{"formula": "BeHg2ZnTe4", "sg": "R3m", "xc": "GW (G0W0 from r2SCAN)", "calculated band gap [eV]": 0.9}
{"formula": "triclinic Hg3Bi2I2", "sg": "P-1, no. 2", "xc": "r2SCAN+D4", "calculated band gap [eV]": 0.0}
{"formula": "trigonal Cd3Zn3S5Se", "sg": "P3m1, no. 156", "xc": "AK13", "calculated band gap [eV]": 2.8}
{"formula": "rhombohedral NbAs", "sg": "R3m, no. 160", "case": "using the ZrAs cell parameters", "xc": "OFR2", "calculated band gap [eV]": 0.0, "experimental value": "unstrained NbAs (I41md): band gap 0 eV (metallic, no gap)"}
{"formula": "Al5Bi2As2Sb", "sg": "R3m", "xc": "B1WC", "calculated band gap [eV]": 0.7}
{"formula": "tetradymite-type Sb2SeTe2", "sg": "R-3m", "xc": "HSE06+D3(BJ)", "remark": "doubtful: the gap is so narrow that the bands may be crossed or inverted", "calculated band gap [eV]": 0.1, "experimental value": "band gap 0.34 eV (296 K, optical transmission)"}
{"formula": "CdZn2Te3", "sg": "P3m1", "case": "at 1.5 GPa", "xc": "r2SCAN+rVV10", "calculated band gap [eV]": 1.5}
{"formula": "hexagonal SnGe", "sg": "P-6m2, no. 187", "case": "under uniaxial strain of -0.75% in the [0001] direction", "xc": "r2SCAN+SOC", "calculated band gap [eV]": 0.0}
{"formula": "rhombohedral Hg3MgSe4", "sg": "R3m, no. 160", "xc": "PBEsol", "calculated band gap [eV]": 0.0}
{"formula": "tetragonal In2GaP3", "sg": "I-4m2, no. 119", "case": "pressurized to 2 GPa", "xc": "LDA+SOC", "calculated band gap [eV]": 0.7}
{"formula": "monoclinic Li2ScBiTe4", "sg": "P2/m, no. 10", "xc": "optB88-vdW", "calculated band gap [eV]": 1.1}
{"formula": "trigonal Cd2OS", "sg": "P3m1, no. 156", "case": "pressurized to 1.5 GPa", "xc": "WC", "calculated band gap [eV]": 0.0}